According to WC, CdZn3O4 (space group Cm) (remark: doubtful: it includes the strain energy of another functional's geometry) has an E_form of -1.3 eV atom⁻¹. According to DFT-PBE, the (110) surface of Mg3Zn2O5 (space group I4/mmm) (6.4 Å film) has a γ_surf of 0.7 J/m^2. Experimentally, HfO2 (P21/c) has a volume of 11.53 Å³/atom (diffraction). According to MACE-MPA-0 (machine-learned potential), hafnium oxide (space group P4₂/nmc, No. 137) has a mean atomic volume of 11 Å^3/atom. According to DFT-PBE, a (110) slab of ScAg (t ≈ 10 Å, outermost Sc atoms replaced with La) has a density of states within about 0.2 eV of the Fermi energy of 1.161 states/eV per atom.